Cs2SbOCl5 (space group I4mm) / DFT (PBEsol) / lowest zone-center optical phonon frequency (negative if imaginary): -26.59 cm-1 / mean clamped-ion dielectric constant: 3.065 / polarization-averaged long-wavelength refractive index: 1.751
Cs2AuI (space group P4/mmm) / DFT (PBEsol) / computed electronic band gap: 2.14 eV
zinc metatitanate (space group P-1) / BEEF-vdW / formation energy: -2.36 eV/atom [measured: ZnTiO3 (R-3): formation enthalpy -309.1 kcal/mol (298 K)]
TiTa2Mn3 (space group P4/mmm) / DFT (PBEsol) / polycrystalline shear wave velocity: 2.890 km s⁻¹ / Debye temperature from elastic wave velocities: 404.4 K
Ca4Cu3AuGa2 (space group Cm), -1% (001) biaxial strain / DFT (PBEsol) / lowest zone-center optical phonon frequency (negative if imaginary): 63.59 cm-1
ruthenium(III) bromide (space group C2/m) / PBEsol+SOC / net spin moment: 0.24 Bohr magnetons per atom
beta-tin, under uniaxial strain of -0.5% in the [001] direction / r²SCAN-L / computed electronic band gap: 0.00 eV [measured: unstrained Sn (I41/amd): band gap 0 eV (a metal, no gap)]
SrGa2S2Se2 (space group Cccm) / DFT (r2SCAN) / computed direct band gap: 2.679 eV
SrVNO2 (space group Ima2) / PET-OMAD-S (machine-learned potential) / lowest zone-center optical phonon frequency (negative if imaginary): 49.03 cm-1
LiZrRuAs (space group F-43m) / hybrid DFT (HSE06) / computed direct band gap: 2.146 eV / harmonic mean of the directional hole effective masses: 0.582 m_e
SrCoRuGe2 (space group I-4m2) / DFT (PBEsol) / resistivity ρ at 300 K: 25.0 μΩ cm
zirconium digermanide (space group P6222) / r²SCAN-L / volume per atom: 18.3 A^3/atom [measured: ZrGe2 (Cmcm): volume 17.78 Å³/atom (diffraction)]
BaPb2SnTe4 (space group P4/mmm) / MACE-MPA-0 (machine-learned potential) / lowest zone-center optical phonon frequency (negative if imaginary): -59.92 cm-1
dihafnium sulfide (space group P63/mmc), +2.4% axial strain along [11-20] at fixed cross-section / DFT (PBEsol) / computed electronic band gap: 0.00 eV
SrCu4As2 (space group R-3m) / rev-vdW-DF2 / volume per atom: 17.0 A^3/atom [measured: volume 17.08 Å³/atom (diffraction)]
GaSbTeO6 (space group P312) / MACE-MPA-0 (machine-learned potential) / formation energy: -1.28 eV/atom
ScRuCo2C (space group P4/mmm) / hybrid DFT (HSE06) / electronic density of states near the Fermi level (within about 0.2 eV): 0.290 states/eV per atom / spin polarization near the Fermi level: 34.54 % / largest single-site spin moment (m_max): 1.703 μ_B
W2Ni (space group Cmmm) / DFT (r2SCAN) / volume per atom: 14.1 A^3/atom
LaTiPt2Ge2 (space group P-3m1) / DFT (PBEsol) / basal-plane resistivity scaling figure of merit (ρ_0λ): 23.08 10⁻¹⁶ Ω m² / c-axis resistivity scaling figure of merit (ρ_0λ): 14.26 10⁻¹⁶ Ω m² / isotropic Poisson ratio (VRH): 0.325 / polycrystalline longitudinal sound velocity: 4.371 km s⁻¹ / polycrystalline shear wave velocity: 2.227 km s⁻¹ / Debye temperature from elastic wave velocities: 280.0 K
AlGaSb2O8 (space group P2), +0.5% biaxial strain in the (001) plane / DFT (r2SCAN) / a-axis length: 4.524 Å / lattice parameter b: 5.533 Å / unit-cell parameter c: 4.960 Å / D_calc: 6.262 g/cm3 / average distance from each atom to its closest neighbor: 1.936 Å / shortest O–X distance (X in the first shell): 1.892 Å
BeZn4S4Te (space group R3m) / GW (G0W0 from r²SCAN) / computed direct band gap: 1.640 eV
Rb4HCl2Br (space group P2/m) / DFT (r2SCAN) / formation energy: -1.68 eV/atom
hexagonal Gd2O3 (space group P-3m1) / PET-OMat-S (machine-learned potential) (remark: without LO-TO splitting) / highest phonon wavenumber at q = 0 (without LO–TO splitting): 459 cm-1 [measured: Gd2O3 (Ia-3): highest zone-centre phonon 569 cm⁻¹ (powder, Raman)]
GaAl5P5As (space group Cm) / DFT (r2SCAN) / formation energy: -0.69 eV/atom
Mg4ZnTe5 (space group R3m) / vdW-DF-cx (remark: doubtful: it includes the strain energy of another functional's geometry) / formation energy: -0.74 eV/atom
PdTeSe (space group P3m1) / MACE-MPA-0 (machine-learned potential) / volume per atom: 22.9 A^3/atom
Ca2FeO3 (space group P-3m1) / PBEsol+SOC / largest single-site spin moment (m_max): 3.566 μ_B / highest atom-resolved orbital moment m_L in absolute value: 0.043 μ_B
MgPtPd2 (space group P4/mmm) / HSE12s (remark: without LO-TO splitting) / highest phonon wavenumber at q = 0 (without LO–TO splitting): 252 cm-1
LuGa2N3 (space group Imm2) / MVS / harmonic mean of the directional hole effective masses: 1.444 m_e
CrB-type nickel monoboride, under uniaxial strain of -1.5% in the [010] direction / HISS (remark: without LO-TO splitting) / highest phonon wavenumber at q = 0 (without LO–TO splitting): 822 cm-1
TiPt2Ga (space group P63/mmc) / DFT (PBEsol) / computed electronic band gap: 0.00 eV
Ba2ZnCu (space group P4/mmm) / MS1 / volume per atom: 32.4 A^3/atom